Simulation summary

PBE predicts that LaYN2 (P4/mmm) has a theoretical density of 6.317 g/cm^3 and an average nearest-neighbour interatomic distance of 2.561 angstrom. PBE gives Ag3In3Ni4 (P2/m) (+0.75% biaxial strain in the (100) plane) an average volume per atom of 18 Å³/atom. rVV10 gives CrMo3S4Se4 (P3m1) a unit-cell parameter a of 3.259 angstrom, a unit-cell parameter c of 25.40 angstrom, a theoretical density of 5.572 g/cm^3, an average nearest-neighbour interatomic distance of 2.466 angstrom, a shortest Mo–neighbor distance in the first coordination shell of 2.436 angstrom and a longest Mo bond length in the first coordination shell of 2.558 angstrom. PET-OMat-S (machine-learned potential) predicts that C2SnTi (R-3m) (-1.2% biaxial strain in the (0001) plane) has a strain energy of 3.865 meV per atom and a mean in-plane stress σ∥ (positive = tensile) of -4.478 GPa. SevenNet-l3i5+D3(BJ) (machine-learned potential) predicts that cotunnite-type CaF2 has a formation energy per atom of -4.0 eV atom⁻¹. As measured, CaF2 (Fm-3m) has a formation enthalpy of -1219.6 kJ/mol, or -4.2134 eV/atom. MACE-MPA-0 (machine-learned potential) gives AlIn5N5P (P3m1) an average volume per atom of 17 Å³/atom. r2SCAN+rVV10 gives Sb2Te3 (R-3m) (at 6 GPa) (remark: without LO-TO splitting) a highest Γ-point phonon frequency of 184 cm^-1. When Sb2Te3 (rhombohedral, R-3m) at ambient pressure is measured, the highest zone-centre phonon is 165 cm⁻¹ (Raman spectroscopy). PBEsol gives CaTaNb2O6 (Amm2) (-4.5% biaxial strain in the (100) plane) an average volume per atom of 12 Å³/atom. HSE06 predicts that Li2ZrWO6 (P4/m) has a calculated minimum direct energy gap of 3.586 eV. CHGNet 0.3.0+D3(BJ) (machine-learned potential) predicts that monoclinic GaAlO3 (C2/m) (+0.8% uniaxial strain along [100]) has an average volume per atom of 10 Å³/atom. PBEsol predicts that Ag2BiIn2 (Cm) (on the lattice of Ag2In2Sn) (remark: doubtful: the k-mesh, or the interpolation on it, may be too coarse) has a density of states N(E) averaged over approximately EF ± 0.2 eV of 0.358 states/eV per atom. LDA gives Fe2NiPt (Pmmm) a density of states N(E) averaged over approximately EF ± 0.2 eV of 0.662 states/eV per atom, an avg. Fermi velocity vF of 3.931 10⁵ m/s, a spin polarization ratio near the Fermi energy of -39.51 % and a largest single-site spin moment (m_max) of 2.618 Bohr magnetons. PW91 gives Al2BaHfO6 (Imm2) (remark: doubtful: it includes the strain energy of another functional's geometry) a formation energy per atom of -3.1 eV atom⁻¹. PBEsol predicts that HfO6RuSr2 (I4/m) (-1% biaxial strain in the (001) plane) has a density of states N(E) averaged over approximately EF ± 0.2 eV of 0.266 states/eV per atom, a spin polarization ratio near the Fermi energy of -93.74 %, a largest single-site spin moment (m_max) of 1.380 Bohr magnetons, a strain energy of 3.002 meV per atom and a mean in-plane stress σ∥ (positive = tensile) of -3.511 GPa. rigid-ion Morse (force field) gives O2Zr (P42/nmc) (+1.5% biaxial strain in the (001) plane) (remark: doubtful) an average volume per atom of 11 Å³/atom. Experiment gives unstrained O2Zr (P42/nmc) a volume of 11.16 Å³/atom (diffraction). PBE gives Si5Sn (P31m) a calculated bandgap energy of 0.3 eV. optB88-vdW predicts that WMo3Te8 (Imm2) has a formation energy per atom of -0.1 eV atom⁻¹. RPBE gives a nanosheet of BrNZr a conduction-band effective mass of 0.58 m_e. HSE06 predicts that Bi2FeO6Sc (R3) (+0.75% biaxial strain in the (0001) plane) (remark: not the ground state) has a calculated bandgap energy of 3.5 eV. GW (G₀W₀@PBE) gives Mg2OS (P4/mmm) a calculated minimum direct energy gap of 4.704 eV. PBEsol gives HfO4Sn (P-4m2) (remark: doubtful: it includes the strain energy of another functional's geometry) a formation energy per atom of -2.6 eV atom⁻¹. PBEsol predicts that NbO8Ta2W (P-1) has a formation energy per atom of -2.5 eV atom⁻¹. vdW-DF predicts that TiCuBi (P63/mmc) has a density of states N(E) averaged over approximately EF ± 0.2 eV of 0.799 states/eV per atom, a spin polarization ratio near the Fermi energy of 22.44 % and a largest single-site spin moment (m_max) of 0.904 Bohr magnetons. MACE-MPA-0 (machine-learned potential) predicts that Ge3Pd3PtSi (Pm) has a lowest zone-center optical phonon frequency (negative if imaginary) of 68.04 cm^-1. PBEsol predicts that GeSiTi (F222) (-1% biaxial strain in the (001) plane) has a longest Si bond length in the first coordination shell of 2.788 angstrom and a (001) out-of-plane strain of 0.392 %. PET-OMat-S (machine-learned potential) predicts that CoO2Zn (P3m1) (+1.2% biaxial strain in the (0001) plane) has a strain energy of 2.349 meV per atom and a mean in-plane stress σ∥ (positive = tensile) of 2.427 GPa. WC predicts that As2In3N (Imm2) (+3% biaxial strain in the (001) plane) has a calculated bandgap energy of 0.0 eV. PBEsol gives Ge3SiTi2 (C222) (remark: doubtful: the average over energy may be far from the value at the Fermi level itself, and can even change the other way) a density of states N(E) averaged over approximately EF ± 0.4 eV of 0.358 states/eV per atom. r2SCAN gives tetragonal P2Zn3 a formation energy per atom of -0.3 eV atom⁻¹. Experimentally, it has a formation enthalpy of -159.1 kJ/mol (298 K). PBEsol+D3(BJ) predicts that O4SiSn (C2) (at 3 GPa) (remark: doubtful) has a hole effective mass (harmonic mean over directions) of 5.876 m_e. rVV10 predicts that BN2Sc (Amm2) has a calculated bandgap energy of 0.0 eV. PET-OMAD-S+D3(BJ) (machine-learned potential) predicts that GaAlNP (P3m1) (-1% biaxial strain in the (0001) plane) (remark: without LO-TO splitting) has a highest Γ-point phonon frequency of 556 cm^-1.